Computed values

formula  space group  system  theory  result  lab value
trigonal Cs-In-Bi compound CsIn<sub>5</sub>Bi<sub>2</sub>  P3m1  -  r2SCAN  mass density 6.339 g/cc; average nearest-neighbor distance ⟨d<sub>NN</sub>⟩ 3.136 Å; length of lattice vector a 5.590 Å; unit-cell parameter c 10.89 Å; average distance from the In site to its first coordination shell 3.417 Å  -
tetragonal cesium sodium selenide (CsNaSe)  P4/nmm  -  PBEsol  V/N 32.6 Å³/atom  volume 33.56 Å³/atom (diffraction)
Au4Al  I4/m  -  HSE06  calculated bandgap 0.00 eV  Au4Al (P213): band gap 0 eV (a metal, no gap)
rhombohedral magnesium cadmium tin sulfide (Mg<sub>2</sub>CdSnS<sub>4</sub>)  R3m  -  PET-MAD-S 1.6 (machine-learned potential)  formation energy from the elements -1.12 eV per atom  -
rhombohedral molybdenum vanadium carbide (Mo<sub>2</sub>VC<sub>2</sub>)  R-3m  in the Ta<sub>2</sub>VC<sub>2</sub> lattice  r2SCAN  c-axis resistivity–mean free path product 10.11 10⁻¹⁶ Ω m²  -
orthorhombic lanthanum aluminum gallium nitride (LaAl<sub>2</sub>GaN<sub>4</sub>)  Pmm2  -  PET-MAD-S 1.6 (machine-learned potential)  V/N 12.8 Å³/atom  -
Pb₂Sb₂O₄IBr  No. 6  -  HSE06  mean I–neighbor distance (10 nearest neighbors) 3.675 Å; mean Br–neighbor distance (10 nearest neighbors) 3.571 Å  -
K2MgBr2I2  I4/mmm  -  LDA  V/N 32.4 Å³/atom  -